With rigid-ion Morse (force field), we obtain for cubic perovskite CaSnO3 [Pm-3m] a volume of 13 Å³ per atom. Experimentally, it has a volume of 12.28 Å³/atom (diffraction).